Calculated properties

Task: estimate the HSE06 hybrid DFT result for MgTiN2 [R-3m].
Answer: calculated band gap 1.31 eV

Task: estimate the r2SCAN meta-GGA result for CaTe [P6₃/mmc, no. 194] (+1% uniaxial strain along [1-100]).
Answer: volume 33.1 Å³ per atom
Measurements on unstrained CaTe (Fm-3m) find a volume of 31.93 Å³/atom (diffraction).

Q: What does r2SCAN meta-GGA give for TiGe [Cmcm, no. 63]?
A: The density of states within about 0.4 eV of the Fermi level is 0.470 states/eV per atom and the highest zone-centre vibration of the computed cell is 308.0 cm⁻¹.

Q: What does HSE06 hybrid DFT give for Y₂CoRu₃P₄ [C222, no. 21] (+2% biaxial strain in the (001) plane)?
A: The calculated band gap is 0.00 eV.

Task: estimate the DFT-LDA result for Rb₂MgCdAs₂ [P4̄m2, no. 115].
Answer: elastic Debye temperature 194.2 K

Q: What does HSE06 hybrid DFT give for GaAlNAs [P222₁, no. 17] (+1% biaxial strain in the (010) plane) (remark: doubtful: the average over energy may be far from the value at the Fermi level itself, and can even change the other way)?
A: The density of states within about 0.2 eV of the Fermi level is 0.052 states/eV per atom.

Q: What does DFT (PBEsol) give for CdB₂O₄ [Cccm, no. 66] (+1.6% uniaxial strain along [100], other dimensions held) (remark: without LO-TO splitting)?
A: The top optical phonon is 1182 cm⁻¹.

Task: estimate the PET-OMAD-S (machine-learned potential) result for BaAg2Sn2 [I4/mmm] (+1.5% biaxial strain in the (100) plane).
Answer: energy relative to the unstrained cell 3.660 meV/atom and mean in-plane stress, positive in tension 1.511 GPa